WSe2 (tungsten(IV) selenide) [Pnma] was studied in rVV10, where its computed band gap equals 0.00 eV. Experimentally, WSe2 (2H, P63/mmc) has a band gap of 1.3 eV (time-resolved ARPES).
Within PBE, MgZnSn2O6 [R3] is found to have a V/N of 11.8 Å³ per atom.
Within LDA, Sr3ZrTi2O9 [P-3m1] (+1.5% uniaxial strain parallel to [0001]) is found to have a conduction-band effective mass of 0.55 m₀.
Within PET-OMat-S (machine-learned potential), a sheet of FeSe (+0.8% biaxial strain in its plane) is found to have a lowest ω_opt(Γ) (< 0 if imaginary) of 126.4 1/cm.